Simulation summary

PET-MAD-S 1.6 (machine-learned potential) gives rocksalt ScN in Fm-3m (under biaxial strain of -1.5% in the (001) plane) (remark: without LO-TO splitting) a highest zone-center phonon of 409 cm-1. In experiments on ScN (Fm-3m), the highest zone-centre phonon is 340.7 cm⁻¹ (film, spectroscopic ellipsometry).